[HSE06] α-BaTi(PO4)2: calculated direct band gap = 4.49 eV
[HSE06] BaGaAlTe4 (space group P4/nbm, #125): calculated direct band gap = 1.58 eV
[HSE06] In2AlN3 (space group Cmc21): calculated direct band gap = 2.10 eV, bandgap calculated with spin–orbit coupling (SOC) = 2.10 eV
[r²SCANh] ordered Mg0.75Hg0.25Te (space group P-43m, #215): calculated direct band gap = 2.07 eV, calculated density = 4.78 g/cm³, decomposition energy ΔE_d (compound minus competing phases) = 9 meV atom⁻¹
[r²SCANh] Cu2GeTeS2 (space group Imm2, #44): calculated direct band gap = 1.15 eV, bandgap calculated with spin–orbit coupling (SOC) = 0.94 eV, calculated density = 5.20 g/cm³, decomposition energy ΔE_d (compound minus competing phases) = 11 meV atom⁻¹
[HSE06] RbAlI3 (space group P21/c, #14): calculated direct band gap = 4.03 eV, bandgap calculated with spin–orbit coupling (SOC) = 3.79 eV
[HSE06+D3] In4SnSe4 (space group Pa-3, #205): calculated direct band gap = 1.86 eV, bandgap calculated with spin–orbit coupling (SOC) = 1.72 eV, calculated density = 5.95 g/cm³, decomposition energy ΔE_d (compound minus competing phases) = -19 meV atom⁻¹; vs experiment: band gap = 1.6 eV (powder, diffuse reflectance UV-visible spectroscopy)
[HSE06] Cu2MgIn2S5 (space group I-42d): calculated direct band gap = 1.60 eV, bandgap calculated with spin–orbit coupling (SOC) = 1.59 eV